Simulation summary

EAM (force field) run on CoPtNi₂ in #10 finished: atomic volume = 11.6 Å³/atom
PET-MAD-S 1.6 (machine-learned potential) run on GeBiSbS₄ in #119 finished: atomic volume = 24.1 Å³/atom
SCAN run on ordered Ga₀.₅In₀.₅N in #156 finished: calculated lowest direct bandgap = 0.601 eV [experimental value: Ga0.5In0.5N (alloy, wurtzite, P63mc): band gap = 1.75 eV (film, 295 K, optical absorption)]
DFT-PBEsol run on ordered In₀.₇₅Ga₀.₂₅Sb in #215 finished: atomic volume = 33.1 Å³/atom
DFT-PBEsol run on tetragonal PbVO₃, +1.6% biaxial strain parallel to (110), zero out-of-plane strain finished: net magnetization = 0.20 Bohr magnetons per atom
DFT-PBE run on NbC in #194 (remark: doubtful: it includes the strain energy of another functional's geometry) finished: formation energy per atom = -0.54 eV per atom [experimental value: NbC (Fm-3m): formation enthalpy = -140.7 kJ/mol, or -0.7291 eV/atom (298 K)]
DFT-PBE run on ZrSiC2 in P63mc finished: hole conductivity effective mass (directional harmonic mean) = 0.230 m_0, G_Hill = 46.92 GPa, E_VRH = 128.0 GPa, single-crystal elastic constant C11 = 263.9 GPa, single-crystal elastic constant C12 = 86.27 GPa
DFT-PBEsol run on HgCd2S2Se in P3m1, +4.5% shear strain between [0001] and [11-20] finished: strain energy E_s = 2.254 meV/atom, stress in shear = 0.617 GPa
DFT-r2SCAN run on Sc2MgO4 in R3m (remark: doubtful: it includes the strain energy of another functional's geometry) finished: formation energy per atom = -3.52 eV per atom
HSE06@PBE run on Pd₃P₂S₈ in #164, uniaxial [11̄00] strain of +1.5% finished: calculated VBM–CBM gap = 2.53 eV [experimental value: unstrained Pd3P2S8 (trigonal, P-3m1): optical gap = 2.2 eV (approximate)]
DFT-PBEsol run on SnHfSi₂O₈ in #6 finished: mass per unit volume = 6.650 g/cc, mean NN distance = 1.862 Å, cell length a = 4.447 Å, b = 2.966 Å, length of lattice vector c = 9.113 Å, conventional unit-cell parameter β = 90.00 deg
DFT-PBEsol run on AuTe₂I in #51 finished: cell length a = 12.38 Å, b = 4.074 Å, length of lattice vector c = 4.736 Å, mass per unit volume = 8.048 g/cc, mean NN distance = 2.848 Å [experimental value: a = 12.579, b = 4.056, c = 4.741 Å (diffraction, on the paper's own axes)]
PET-OMAD-S (machine-learned potential) run on MoP₂ in #12, -1.5% isotropic strain within the (001) plane finished: atomic volume = 14.0 Å³/atom
DFT (LDA) run on Mo in Im-3m finished: bulk modulus B = 302 GPa [experimental value: bulk modulus = 272.5 GPa (298 K, isothermal)]
SevenNet-0 (machine-learned potential) run on Ca₆TiO₈ in #225 finished: lowest ω_opt(Γ) (< 0 if imaginary) = 117.5 cm⁻¹
rigid-ion Morse (force field) run on Ba₂SrTi₃O₉ in #65, uniaxial [100] strain of +1.6% finished: atomic volume = 12.7 Å³/atom
DFT-PBEsol run on Ge5SiN8 in Pm, +2% biaxial strain in the (100) plane, other dimensions held (remark: doubtful) finished: hole conductivity effective mass (directional harmonic mean) = 1.441 m_0
PBE+U run on Cd₃VRhO₆ in #2 finished: net magnetization = 0.18 Bohr magnetons per atom
DFT-PBE run on HfZrVN₃ in #156 (remark: doubtful) finished: atomic volume = 10.9 Å³/atom
DFT-HSE06 run on Sr₂HfZrO₆ in #38 finished: calculated VBM–CBM gap = 5.17 eV
DFT-PBEsol run on tetragonal NbRu, P = 12 GPa finished: cell length a = 2.988 Å, length of lattice vector c = 3.316 Å, mass per unit volume = 10.88 g/cc, mean NN distance = 2.685 Å, shortest Ru–X distance (X in the first shell) = 2.685 Å, longest Ru–neighbour distance in the first coordination sphere = 3.316 Å [experimental value: NbRu (P4/mmm) at ambient pressure: a = 3.053, c = 3.408 Å (diffraction)]
B3LYP run on MoWSSe₃ in #156 finished: calculated VBM–CBM gap = 1.66 eV
SevenNet-l3i5+D3(BJ) (machine-learned potential) run on In2GaAlO6 in Cm, -1% biaxial strain in the (001) plane finished: strain energy E_s = 1.796 meV/atom, mean in-plane stress (negative in compression) = -2.435 GPa
DFT-PBEsol run on SrSnBi₂ in #139, uniaxial [110] strain of +1.6% finished: average DOS within approximately ±0.2 eV of the Fermi level = 0.593 states/eV per atom, strain energy E_s = 0.897 meV/atom, uniaxial stress (tension positive) = 0.551 GPa
GLLB-SC run on Ca₃Ga₂N₄ in #15 finished: hole conductivity effective mass (directional harmonic mean) = 0.715 m_0
MACE-MPA-0 (machine-learned potential) run on Ce₃Ga in #221, P = 1.5 GPa finished: atomic volume = 24.5 Å³/atom
DFT-PBEsol run on Ni4AuCuSn2 in R-3m (remark: doubtful) finished: length of lattice vector c = 20.93 Å
GFN1-xTB (tight binding) run on ordered Sn₀.₃₇₅Si₀.₆₂₅ in #156 finished: atomic volume = 25.2 Å³/atom
DFT-PBEsol run on orthorhombic ZnSiN₂, +1% isotropic strain within the (001) plane finished: atomic volume = 10.5 Å³/atom
DFT (LDA) run on InAl₂BSb₄ in #160 (remark: doubtful) finished: average DOS within approximately ±0.2 eV of the Fermi level = 0.068 states/eV per atom
DFT-PBE run on Hg3Zn5S8 in Pm, +3% uniaxial strain along [010], other dimensions held finished: electron effective mass m* = 0.13 m_0
PW91 run on AlB2-type HfB2 in P6/mmm finished: average DOS within approximately ±0.2 eV of the Fermi level = 0.093 states/eV per atom